DFT results

Q: What does r²SCAN-L give for MgBeZn₄Se₂Te₄ (space group Cm)?
A: The cell volume per atom is 26.1 Å³/atom.

Q: What does optPBE-vdW give for BaLaCu₂Bi₂ (space group P3̄m1)?
A: The DOS within ~0.2 eV of E_F is 0.537 states/eV per atom.

Task: estimate the PBEsol result for InGaNSb (space group Pmn21) (remark: without LO-TO splitting).
Answer: top zone-centre optical mode 613 cm^-1

Task: estimate the SevenNet-0+D3(BJ) (machine-learned potential) result for InGaO₃ (space group Cmc2₁).
Answer: cell volume per atom 12.7 Å³/atom
When InGaO3 (P63/mmc) is measured, the volume is 11.42 Å³/atom (diffraction).

Task: estimate the vdW-DF result for MgGeBi₂ (space group I4̄2d).
Answer: frequency of the lowest Γ-point optical mode (negative values denote imaginary frequencies) 31.83 cm^-1

Task: estimate the PBEsol result for ZrIrBi (space group F-43m).
Answer: direction-averaged hole mass m_h (harmonic mean) 0.176 m_0, polycrystalline shear modulus in the Voigt-Reuss-Hill approximation 61.39 GPa, E_Hill 161.8 GPa, elastic modulus C11 231.2 GPa and elastic modulus C12 105.9 GPa

Q: What does HSE06 give for Mg₂ScSn (space group P4/mmm) (remark: without LO-TO splitting)?
A: The top zone-centre optical mode is 272 cm^-1.

Task: estimate the LAK result for Cs₂HgPbS₄ (space group C2).
Answer: average electron effective mass 0.60 m_0